Simulation summary

LaAgF4 in P4/mmm, (101) surface, 6.6 Å film
functional: HISS
theoretical minimum direct band gap: 5.851 eV

Hf<sub>2</sub>InNTi in P4/mmm, Mo at the Ti position (MoTi), 1 in 6
functional: r2SCAN
substitution energy: 1.2 eV

Al<sub>5</sub>AsNP<sub>3</sub>(100) surface in Imm2, 7.5 Å film
functional: PBEsol
valence band maximum below the vacuum level: 5.2 eV

NbV3O10 in Pm
functional: MS1
remark: doubtful: it includes the strain energy of another functional's geometry
enthalpy of formation: -2.4 eV/atom

CrCu<sub>3</sub>Pt<sub>4</sub> in C2/m
functional: AM05
density of electronic states g(E) within roughly 0.4 eV on either side of the Fermi level: 0.748 states/eV per atom
highest spin moment of any atom: 2.369 μB

LiO in P-6m2, (11-20) surface, 7.8 Å film
functional: r2SCAN
electron affinity (EA): 2.3 eV

AgCsKSb in P2<sub>1</sub>/m, Si at the Sb position (SiSb), 1 in 8
functional: r2SCAN
substitution energy: 2.3 eV

CuLa<sub>3</sub>N<sub>3</sub> in P4/mmm, neutral vacant La site (VLa) (6-fold site), 28-atom cell
functional: LDA
density of electronic states g(E) within roughly 0.4 eV on either side of the Fermi level: 0.178 states/eV per atom

Zn2SeTe in P3m1, Cl substituting for Te (site 3 of 4), 1 in 12
functional: HSE06
remark: doubtful
substitution energy: 1.1 eV

GaInS<sub>3</sub> in P6<sub>1</sub>, Hf at the In position (HfIn), 1 in 6
functional: r2SCAN
theoretical largest energy gap near the Fermi level: 2.129 eV
theoretical energy separation between the highest filled and lowest empty states: 0.160 eV
experimental value: undoped GaInS3 (P61): band gap = 2.73 eV (imaging spectroscopic ellipsometry)

Co<sub>3</sub>Fe<sub>5</sub>NiPd in Cm
functional: EAM (force field)
bulk modulus B: 175 GPa

CGe<sub>4</sub>Si<sub>11</sub> in Cm, neutral vacant Ge site (VGe) (site 2 of 4), 32-atom cell
functional: PBEsol
density of electronic states g(E) within roughly 0.4 eV on either side of the Fermi level: 0.185 states/eV per atom